First-principles data

At the r2SCAN level, barium iridate (BaIrO₃) [Cmcm, No. 63] shows a net magnetic moment μ of 0.00 μB per atom. As measured, BaIrO3 (9-layer polytype, C2/m) has a saturation moment per atom of 0.006 μB (5 K, magnetisation).